Computed values

AM05 predicts that antimony incorporated on the silicon sublattice (SbSi) in β-silicon nitride [P63/m, no. 176] (1/18 substitution) has a calculated maximum gap around the Fermi energy of 1.895 eV and a calculated energy gap between occupied and unoccupied states of 0.077 eV. In the lab, undoped Si3N4 (amorphous) shows a band gap of 5.0 eV (approximate value).

PBE0@PBE predicts that an atomically thin sheet of Bi2Sb2Se3S3 [Cm, no. 8] (2-layer slab) (remark: doubtful) has an electron affinity (EA) of 4.9 eV.

GGA-PBE gives a (010) slab of LiAg2Br3 [Cmmm, no. 65] (slab thickness = 8.4 Å) an electron affinity (EA) of 4.0 eV.

EAM (force field) gives Fe2Ni3 [Immm, no. 71] a VRH shear modulus G of 57.86 GPa, a VRH Young's modulus of 153.4 GPa, a Poisson's ratio from the Hill-averaged bulk and shear moduli of 0.326, an isotropic aggregate VP of 5.125 km s⁻¹, a polycrystalline transverse sound velocity of 2.606 km s⁻¹ and an elastic-constant Debye temperature TD of 388.4 K.

GGA-PBE gives a (100) slab of NbMnGe4 [C2/m, no. 12] (slab thickness = 4.2 Å) an E_vac − EF of 4.5 eV.

PBE+D3(BJ) gives Ga6P3Sb2As [C2] (remark: doubtful: it includes the strain energy of another functional's geometry) a formation energy from the elements of -0.2 eV per atom.

DFT-LDA gives IrPtSi2 [Pmn21, no. 31] a density of states within about 0.4 eV of the Fermi energy of 0.153 states/eV per atom.

PET-OMat-S (machine-learned potential) predicts that a neutral nickel vacancy defect (VNi) in Fe7Ni [Cmmm, no. 65] (supercell of 32 atoms, under nickel-rich conditions) has an E_f of 1.9 eV.

SCAN gives an atomically thin sheet of ordered InSe0.5S0.5 [Pm, no. 6] (1 monolayer) (remark: doubtful: it includes the strain energy of another functional's geometry) a formation energy from the elements of -0.6 eV per atom.

GGA-PBEsol gives chlorine incorporated on the sulfur sublattice (ClS) in MgAl2S2Se2 [I41md, no. 109] (Cl doping level: 12.5%) a length of lattice vector a of 7.422 angstrom, a lattice parameter c of 10.42 angstrom, an average nearest-neighbor distance at the 4-coordinate dopant site of 2.675 angstrom and a relative change in volume per atom of 0.964 %.

SevenNet-0 (machine-learned potential) predicts that a (100) slab of monoclinic InGaO3 [C2/m, no. 12] (slab thickness = 19.0 Å) has a surface energy per unit area of 0.4 J/m^2.

GGA-PBEsol gives SrGaGe [P-6m2, no. 187] a density of states within about 0.4 eV of the Fermi energy of 0.396 states/eV per atom.

DFT-LDA gives inverse perovskite lithium barium hydride a direction-averaged optical dielectric constant of 5.453, a static refractive index n(0) averaged over directions of 2.335 and a birefringence Δn (ne − no) of 0.000.

DFT-LDA predicts that a (110) slab of B2 CoFe (slab thickness = 7.9 Å) (remark: doubtful) has a spin polarization ratio near the Fermi energy of -54.94 %.

vdW-DF-cx predicts that a neutral Al-on-Cu antisite in CuAl3 [C2/m] (48-atom cell) has a density of states within about 0.4 eV of the Fermi energy of 0.331 states/eV per atom.

HSE06@PBE gives a (110) slab of BeZnO2 [I-42d, no. 122] (slab thickness = 9.0 Å) an electron affinity (EA) of 3.2 eV.

DFT-LDA gives an atomically thin sheet of nickel bromide [R-3m, no. 166] (1 monolayer) (remark: doubtful: it includes the strain energy of another functional's geometry) a formation energy from the elements of -0.5 eV per atom.

GGA-PBE gives Ni2Cu2AlIn3 [I4mm, no. 107] a crystal density of 8.196 g/cm^3, a ⟨dNN⟩ of 2.657 angstrom, a length of lattice vector a of 4.441 angstrom, a lattice parameter c of 12.65 angstrom, an average distance between Al and its 14 nearest neighbours of 2.855 angstrom and an average distance between In and its 14 nearest neighbours of 2.927 angstrom.

GGA-PBE gives a (11-20) slab of YAlN2 [P3m1, no. 156] (slab thickness = 6.9 Å) (remark: doubtful: it includes the strain energy of another functional's geometry) a surface energy per unit area of 0.8 J/m^2.

PBE+D3(BJ) gives KInTe2 [I4/mcm, no. 140] a volume of 33 Å³/atom. In experiments on it, the volume is 33.78 Å³/atom (296 K, diffraction).

MS2 gives calcium bromide chloride [P2/m, no. 10] (remark: doubtful: it includes the strain energy of another functional's geometry) a mixing enthalpy with respect to Pnnm CaBr2 and Pnnm CaCl2 of 2.823 meV/atom.

r²SCAN gives a (11-20) slab of B2NP [R3m, no. 160] (slab thickness = 7.2 Å) a surface energy per unit area of 0.6 J/m^2.

GGA-PBE predicts that a (11-20) slab of MgCd2O3 [P3m1, no. 156] (slab thickness = 3.5 Å) has a ⟨dNN⟩ of 1.975 angstrom, a distance between the top and bottom atomic planes of the slab of 2.054 angstrom and a closest atom–atom distance of 1.868 angstrom.

SevenNet-l3i5+D3(BJ) (machine-learned potential) gives an atomically thin sheet of Bi2Te2Se [R-3m, no. 166] (3-layer slab) a cleavage energy of 0.4 J/m^2.

HSE predicts that tetragonal perovskite SRO [I4/mcm, no. 140] has a maximum spin magnetic moment on a single atom of 1.421 Bohr magnetons. As measured, SrRuO3 (perovskite, Pnma) has an ordered moment of 1.4 μB (for Ru, neutron diffraction).

GGA-PBEsol gives S substituting for Cl in hexagonal LaCl3 [P63/m] (1 in 18) a total magnetic moment per cell of 1 Bohr magnetons and a maximum spin magnetic moment on a single atom of 0.845 Bohr magnetons.

AM05 gives Bi4P4TeS5 [P2/m, no. 10] (remark: doubtful: the cell and its end members may not have kept one structure) a mixing enthalpy with respect to R-3m Bi2P2Te3 and R-3m Bi2P2S3 of 42.14 meV/atom.

PBE0@PBE predicts that a (100) slab of Y2Si3N4O3 [P-421m, no. 113] (slab thickness = 7.6 Å) has an E_vac − E_VBM of 5.6 eV.

WC predicts that a (001) slab of SrCuO2 [Cmcm, no. 63] (slab thickness = 4.0 Å) (remark: doubtful: it includes the strain energy of another functional's geometry) has a surface energy per unit area of 1.0 J/m^2.

B3LYP gives Mg6ZnS7 [R-3m, no. 166] a calculated maximum gap around the Fermi energy of 3.328 eV and a calculated energy gap between occupied and unoccupied states of 3.328 eV.

GGA-PBE gives a (11-20) slab of scandium aluminate [R3c, no. 161] (slab thickness = 5.1 Å) a ⟨dNN⟩ of 1.877 angstrom, a distance between the top and bottom atomic planes of the slab of 4.262 angstrom and a closest atom–atom distance of 1.788 angstrom.

r²SCAN gives Ta substituting for Nb in WNbSi4 [C2/m] (1 in 6) a density of states within about 0.4 eV of the Fermi energy of 0.251 states/eV per atom.